Computed values

| Formula | Symmetry | Case | measured | Method | Remark | Result |
|---|---|---|---|---|---|---|
| ZnIn2Se4 | Aem2 | - | - | PBEsol | doubtful | directionally averaged hole effective mass (harmonic mean) 0.219 m₀ |
| WMoN2 | P3m1 | +3% biaxial strain in the (0001) plane | - | PBEsol | - | volume per atom 10.3 Å^3/atom |
| B2 RbCl | - | +0.5% biaxial strain in the (110) plane | unstrained RbCl (Fm-3m): electron mass = 1.038 m_e (polaron mass, low temperature, cyclotron resonance) | PBEsol | - | CBM effective mass 0.36 m₀ |
| ordered In0.75Ga0.25Se | P3m1 | - | - | PET-OMAD-S+D3(BJ) (machine-learned potential) | - | Voigt–Reuss–Hill shear modulus 16.15 GPa; E_VRH 42.14 GPa; C11 72.56 GPa; C12 28.20 GPa; C13 17.30 GPa; C33 57.17 GPa |
| ordered Ir2Si0.5Ge0.5 | P-6m2 | - | - | RPBE | - | formation energy from the elements -0.13 eV per atom |
| NbWMo2S8 | Pmm2 | - | - | r²SCAN+D3(BJ) | - | distance from S to its farthest first-shell neighbor 2.458 Å |
| BiTe | P-3m1 | +2.4% biaxial strain in the (0001) plane, other dimensions held | - | PBE+D3(BJ) | - | average distance from each atom to its closest neighbor 3.133 Å; minimum distance from Te to its nearest neighbors 3.103 Å; distance from Te to its farthest first-shell neighbor 3.292 Å |
| P2Pd | I4/mmm | - | - | vdW-DF-C09 | - | formation energy from the elements 0.16 eV per atom |
| Hf2S2SeTe | - | 2D sheet | - | r²SCAN | doubtful: the gap is so narrow that the bands may be crossed or inverted | theoretical energy gap 0.13 eV |
| BiO2 | P4_2/mnm | - | BiO2 (P21/m): volume = 23.80 Å³/atom (298 K, diffraction) | MACE-MPA-0 (machine-learned potential) | - | volume per atom 15.9 Å^3/atom |
| Pd3Cd4 | C2/m | - | - | PET-OMat-S (machine-learned potential) | - | Voigt–Reuss–Hill shear modulus 10.20 GPa; E_VRH 27.55 GPa |
| Au3In4Sn2 | P3m1 | - | - | PET-OMat-S (machine-learned potential) | - | softest optical mode frequency at q = 0 (negative if unstable) 27.47 cm^-1 |
| In2GaAlAs4 | Cm | - | - | r²SCAN | - | CBM effective mass 0.05 m₀ |
| TiReS3Se | P3m1 | -1% biaxial strain in the (0001) plane | - | LDA | - | total magnetic moment per atom 0.00 Bohr magnetons per atom |
| TaSi4C3Ge2 | R3m | - | - | rev-vdW-DF2 | - | volume per atom 14.2 Å^3/atom |
| Zn3SSeTe | P3m1 | +0.75% biaxial strain in the (0001) plane | - | GW (G₀W₀@PBE) | - | theoretical min. direct gap 0.865 eV |
| Na2CoF5 | C2/c | - | - | r²SCAN | - | maximum site-projected spin moment 3.230 μB |
| Ni3Au5 | P4mm | - | - | LDA | doubtful | DOS within ~0.2 eV of E_F 0.835 states/eV per atom; electron spin polarization in an energy window around E_F -32.76 % |
| cubic perovskite SrTiO3 | - | - | electron mass = 1.5 mₑ (a cyclotron mass, at a low temperature, by quantum oscillations, on electron-doped single crystals) | RPBE | - | CBM effective mass 0.56 m₀ |
| CsAsF6 | R-3 | - | - | r²SCAN | - | theoretical min. direct gap 6.543 eV |
| Ti3MoSi3Ge | Pmm2 | +2.4% biaxial strain in the (001) plane | - | LDA | - | DOS within ~0.2 eV of E_F 0.625 states/eV per atom |
| W2MoGeSi5 | Cm | +3% biaxial strain in the (001) plane | - | r²SCAN | - | theoretical energy gap 0.00 eV |
| Sb2S3 | - | 2D sheet | - | HSE06 | - | electron affinity (EA) 3.94 eV |
| Sn5CdO6 | Pmm2 | - | - | PBE+D3(BJ) | - | calculated density 6.484 g/cm3; average distance from each atom to its closest neighbor 2.195 Å; lattice parameter a 3.855 Å; lattice constant b 11.40 Å; c 4.671 Å; average distance from the Cd site to its 4 nearest neighbors 2.303 Å |